Calculated properties

TiCo2PdSi5 in P3m1 / PET-OMat-S (machine-learned potential) / C44 60.30 GPa / Poisson's ratio (Hill) 0.361 / longitudinal sound velocity v_l (polycrystalline) 6.317 km/s / transverse elastic wave velocity in the polycrystal 2.950 km/s / elastic Debye temperature θ_D 407.1 K
Hg3Zn3Se4Te2 in Cm, no. 8 / PET-MAD-S 1.6+D3(BJ) (machine-learned potential) / formation energy -0.5 eV per atom
PbSn2Te3 in P-3m1, no. 164 / PBEsol (remark: without LO-TO splitting) / highest optical phonon frequency at Γ 132 cm⁻¹
Ca2Ni4AgP3 in P-4m2, no. 115 / HSE06 / cell volume per atom 15 Å³ per atom
CdHg2Zn2Se5 in R3m, no. 160 / r2SCAN / Voigt–Reuss–Hill shear modulus 17.85 GPa / Hill Young's modulus E_H 48.29 GPa / C11 76.33 GPa / C12 42.01 GPa / C13 38.83 GPa
O in I4/mmm, no. 139 / HSE06+D3(BJ) / cell volume per atom 11 Å³ per atom
La2Rh in R-3m, no. 166 / PBEsol (remark: doubtful) / length of lattice vector c 17.13 Å
C4H10N4Te2 in P-1, no. 2, at a pressure of 4 GPa / vdW-DF2 / average electron effective mass 2.58 mₑ
CuAlSeTe in R3m, no. 160 / r2SCAN / density ρ 4.985 g/cc / average distance from each atom to its closest neighbor 2.502 Å / lattice parameter a 4.145 Å / length of lattice vector c 19.95 Å / mean distance between the aluminum site and the 4 closest atoms 2.558 Å
WMn2GaB4 in Pmmm, no. 47 / PET-OMat-S (machine-learned potential) / bulk modulus 214 GPa
BaAu2Al2 in I4/mmm, at 0.5 GPa / LDA / density of electronic states g(E) within roughly 0.2 eV on either side of the Fermi level 0.623 states/eV per atom
δ-GaSe in P63mc / rev-vdW-DF2 / cell volume per atom 25 Å³ per atom; vs experiment: volume = 24.41 Å³/atom (diffraction)